How well do first-principles methods describe Co3Al2Si3O12 garnet?

### Lattice constant a
| source | value | notes |
|---|---|---|
| measured | 11.459 Å | diffraction |
| optB88-vdW | 11.51 Å | calculated |
| rev-vdW-DF2 | 11.49 Å | calculated |
| LDA | 11.29 Å | calculated |
| GGA-PBE | 11.56 Å | calculated |
| B3LYP | 11.54 Å | calculated |
| PBE0 | 11.45 Å | calculated |
| HSE06 | 11.45 Å | calculated |
| AM05 | 11.43 Å | calculated |
| rVV10 | 11.58 Å | calculated |
| r²SCAN0 | 11.38 Å | calculated |
| GGA-PBEsol | 11.42 Å | calculated |
| r²SCAN | 11.44 Å | calculated |
| MS2 | 11.43 Å | calculated |
| HSEsol | 11.36 Å | calculated |

### Volume
| source | value | notes |
|---|---|---|
| measured | 9.40 Å³/atom | diffraction |
| measured | 9.41 Å³/atom | diffraction |
| HSE06 | 9.38 Å³/atom | calculated |
| vdW-DF2 | 10.06 Å³/atom | calculated |
| optB86b-vdW | 9.45 Å³/atom | calculated |
| PBE0 | 9.38 Å³/atom | calculated |
| revTPSS | 9.41 Å³/atom | calculated |
| HSEsol | 9.15 Å³/atom | calculated |
| GGA-PBE | 9.64 Å³/atom | calculated |
| r²SCAN+D4 | 9.29 Å³/atom | calculated |
| r²SCAN | 9.35 Å³/atom | calculated |
| PBE+U | 9.72 Å³/atom | calculated |
| BLYP | 9.92 Å³/atom | calculated |
| vdW-DF-cx | 9.38 Å³/atom | calculated |
| GGA-PBEsol | 9.3 Å³/atom | calculated |
| LDA | 8.99 Å³/atom | calculated |